Calculated properties

[r²SCAN] thortveitite (scandium disilicate), +1.2% biaxial strain in the (001) plane: lattice constant a = 6.592 Å, lattice constant b = 8.601 Å, lattice constant c = 4.640 Å, density = 3.346 g/cm³, mean distance to the nearest neighbour = 1.713 Å, shortest distance from O to its first shell of neighbours = 1.615 Å [measured: Sc2Si2O7 (C2/m): a = 6.505, b = 8.501, c = 4.68 Å (295 K, powder X-ray diffraction, on the paper's own axes); unstrained Sc2Si2O7 (C2/m): density 3.39 g/cm³]
[HSE06] Zn₃Cd₃S₂Se₄ in P3m1, +1.6% uniaxial strain along [1-100]: lattice constant a = 4.155 Å, lattice constant c = 20.31 Å, density = 5.051 g/cm³, mean distance to the nearest neighbour = 2.483 Å, shortest distance from Cd to its first shell of neighbours = 2.535 Å, longest distance from Cd to its first shell of neighbours = 2.658 Å
[r²SCAN] SnTiBa₂O₆ in Fm3̄m: lattice constant a = 8.124 Å, density = 6.656 g/cm³, mean distance to the nearest neighbour = 2.171 Å
[HSE06] Li₂O (lithia) in Fm3̄m: lattice constant a = 4.566 Å, density = 2.085 g/cm³, mean distance to the nearest neighbour = 1.977 Å, mean distance from Li to its 4 nearest neighbours = 1.977 Å [measured: a = 4.619 Å (antifluorite), density 2013 kg/m³ (298 K)]
[r2SCAN+D3(BJ)] 3R-niobium disulphide: lattice constant a = 3.332 Å, lattice constant c = 18.19 Å, density = 4.473 g/cm³, mean distance to the nearest neighbour = 2.472 Å, shortest distance from Nb to its first shell of neighbours = 2.470 Å, longest distance from Nb to its first shell of neighbours = 2.474 Å [measured: a = 3.33, c = 17.81 Å (3R), density 4.4 g/cm³ (rhombohedral, 298 K)]
[r²SCAN] Al₂InNAs₂ in I4̄m2, +3% biaxial strain in the (001) plane: lattice constant a = 3.938 Å, lattice constant c = 15.11 Å, density = 4.715 g/cm³, mean distance to the nearest neighbour = 2.283 Å, shortest distance from In to its first shell of neighbours = 2.576 Å, longest distance from In to its first shell of neighbours = 2.576 Å
[r²SCAN] P-AlTi₃C: lattice constant a = 4.171 Å, density = 4.180 g/cm³, mean distance to the nearest neighbour = 2.258 Å, mean distance from Al to its 12 nearest neighbours = 2.949 Å [measured: a = 4.156 Å (powder)]
[r²SCAN] B19 PtTi in Pmma, +2% biaxial strain in the (001) plane: lattice constant a = 4.694 Å, lattice constant b = 2.816 Å, lattice constant c = 4.781 Å, density = 12.77 g/cm³, mean distance to the nearest neighbour = 2.727 Å, shortest distance from Ti to its first shell of neighbours = 2.727 Å [measured: PtTi (Pmma): a = 4.55 Å (powder, X-ray diffraction, on the paper's own axes)]
[r2SCAN+D3(BJ)] LiHgBr3 in C2/m, +1% biaxial strain in the (001) plane: lattice constant a = 13.54 Å, lattice constant b = 4.005 Å, lattice constant c = 10.81 Å, density = 5.074 g/cm³, mean distance to the nearest neighbour = 2.600 Å, shortest distance from Li to its first shell of neighbours = 2.595 Å
[r²SCAN] Ge₂Si in P3̄m1, +1.5% biaxial strain in the (0001) plane: lattice constant a = 4.012 Å, lattice constant c = 9.630 Å, density = 4.288 g/cm³, mean distance to the nearest neighbour = 2.422 Å, shortest distance from Ge to its first shell of neighbours = 2.407 Å, longest distance from Ge to its first shell of neighbours = 2.458 Å
[HSE06+D3] ZrSe₂I₂ in C2/m: lattice constant a = 7.293 Å, lattice constant b = 12.76 Å, lattice constant c = 7.672 Å, density = 4.994 g/cm³, mean distance to the nearest neighbour = 2.648 Å, β of the conventional cell = 110.4 °
[HSE06] Hg₂Cd₄Se₂TeS₃ in C2, at 2 GPa: lattice constant a = 6.036 Å, lattice constant b = 17.99 Å, lattice constant c = 6.034 Å, density = 6.248 g/cm³, mean distance to the nearest neighbour = 2.569 Å, shortest distance from Cd to its first shell of neighbours = 2.530 Å
[r2SCAN+D3(BJ)] NbTe₂Br₂ in P1̄, +1.5% biaxial strain in the (001) plane: lattice constant a = 6.899 Å, lattice constant b = 7.139 Å, lattice constant c = 7.732 Å, density = 5.607 g/cm³, mean distance to the nearest neighbour = 2.748 Å, shortest distance from Br to its first shell of neighbours = 2.809 Å
[r²SCAN] CdAg₂GeTe₂Se₂ in C2, +1.5% biaxial strain in the (100) plane: lattice constant a = 13.57 Å, lattice constant b = 6.226 Å, lattice constant c = 6.198 Å, density = 5.744 g/cm³, mean distance to the nearest neighbour = 2.555 Å, shortest distance from Ag to its first shell of neighbours = 2.631 Å
[r²SCAN] Hf₆N₂O in P3̄1m: lattice constant a = 5.575 Å, lattice constant c = 5.110 Å, density = 13.46 g/cm³, mean distance to the nearest neighbour = 2.243 Å, mean distance from N to its 6 nearest neighbours = 2.238 Å
[r²SCAN] PdTa in P4/nmm: lattice constant a = 3.288 Å, lattice constant c = 6.065 Å, density = 14.56 g/cm³, mean distance to the nearest neighbour = 2.695 Å, shortest distance from Pd to its first shell of neighbours = 2.695 Å, longest distance from Pd to its first shell of neighbours = 3.288 Å
[r²SCAN] CsLiI2 in P4/nmm, -3% uniaxial strain along [001]: lattice constant a = 5.641 Å, lattice constant c = 10.33 Å, density = 3.977 g/cm³, mean distance to the nearest neighbour = 3.010 Å, shortest distance from Li to its first shell of neighbours = 2.673 Å, longest distance from Li to its first shell of neighbours = 2.957 Å
[r²SCAN] RuRbKO₂Cl₄ in I4̄m2: lattice constant a = 7.123 Å, lattice constant c = 8.816 Å, density = 2.966 g/cm³, mean distance to the nearest neighbour = 2.386 Å
[r²SCAN] Ga₆AuLa in P4/mmm: lattice constant a = 4.519 Å, lattice constant c = 7.710 Å, density = 7.955 g/cm³, mean distance to the nearest neighbour = 2.655 Å, shortest distance from La to its first shell of neighbours = 3.363 Å, longest distance from La to its first shell of neighbours = 3.418 Å
[r2SCAN+rVV10] r-BN in R3m, +2% uniaxial strain along [11-20]: lattice constant a = 2.507 Å, lattice constant c = 9.682 Å, density = 2.319 g/cm³, mean distance to the nearest neighbour = 1.445 Å, shortest distance from N to its first shell of neighbours = 1.445 Å, longest distance from N to its first shell of neighbours = 1.462 Å [measured: unstrained BN (rhombohedral, R3m): a = 2.504, c = 10.01 Å (hexagonal axes), density 2.25 g/cm³]
[r²SCAN] InGa3As2Sb2 in Amm2, at 8 GPa: lattice constant a = 4.107 Å, lattice constant b = 8.182 Å, lattice constant c = 11.63 Å, density = 6.097 g/cm³, mean distance to the nearest neighbour = 2.463 Å, shortest distance from Ga to its first shell of neighbours = 2.401 Å
[HSE06] Ba₂SiTe₄ in P2₁/m: lattice constant a = 7.609 Å, lattice constant b = 7.658 Å, lattice constant c = 9.642 Å, density = 5.067 g/cm³, mean distance to the nearest neighbour = 2.784 Å, β of the conventional cell = 108.4 ° [measured: density 5.2 g/cm³ (monoclinic, calculated from lattice parameters, X-ray)]
[r²SCAN] NiPdW in Cmcm: lattice constant a = 2.684 Å, lattice constant b = 13.97 Å, lattice constant c = 4.310 Å, density = 14.34 g/cm³, mean distance to the nearest neighbour = 2.568 Å
[HSE06] SrPtO3 in Imma, +2% biaxial strain in the (100) plane: lattice constant a = 5.403 Å, lattice constant b = 8.019 Å, lattice constant c = 5.814 Å, density = 8.719 g/cm³, mean distance to the nearest neighbour = 2.120 Å, shortest distance from Pt to its first shell of neighbours = 2.033 Å
[r²SCAN] Ta2Mo3C2N3 in P3m1: lattice constant a = 2.921 Å, lattice constant c = 14.22 Å, density = 11.31 g/cm³, mean distance to the nearest neighbour = 2.184 Å
[HSE06+D3] InClBr₂ in Cm: lattice constant a = 6.637 Å, lattice constant b = 11.67 Å, lattice constant c = 6.750 Å, density = 4.151 g/cm³, mean distance to the nearest neighbour = 2.610 Å, β of the conventional cell = 108.4 °
[r²SCAN] Al₃BN₂P₂ in P4̄m2, at 12 GPa: lattice constant a = 3.251 Å, lattice constant c = 9.092 Å, density = 3.140 g/cm³, mean distance to the nearest neighbour = 1.911 Å, shortest distance from N to its first shell of neighbours = 1.885 Å, longest distance from N to its first shell of neighbours = 1.900 Å
[r²SCAN] TiCo2Pt in P4/mmm, -1.5% biaxial strain in the (001) plane (remark: doubtful): lattice constant a = 3.638 Å, lattice constant c = 3.845 Å, density = 11.77 g/cm³, mean distance to the nearest neighbour = 2.572 Å, shortest distance from Co to its first shell of neighbours = 2.572 Å, longest distance from Co to its first shell of neighbours = 2.647 Å
[r²SCAN] ordered Hg₀.₇₅Zn₀.₂₅Se in I4̄2m: lattice constant a = 6.052 Å, lattice constant c = 12.08 Å, density = 7.381 g/cm³, mean distance to the nearest neighbour = 2.542 Å
[r²SCAN] Al₃PtWTi in Amm2: lattice constant a = 4.194 Å, lattice constant b = 3.640 Å, lattice constant c = 11.82 Å, density = 9.342 g/cm³, mean distance to the nearest neighbour = 2.631 Å
[HSE06] Cs₂N₃Br in P4/mbm: lattice constant a = 6.416 Å, lattice constant c = 8.363 Å, density = 3.740 g/cm³, mean distance to the nearest neighbour = 2.318 Å
[r²SCAN] AlZr₂Sc in P4/mmm: lattice constant a = 4.376 Å, lattice constant c = 4.381 Å, density = 5.034 g/cm³, mean distance to the nearest neighbour = 3.095 Å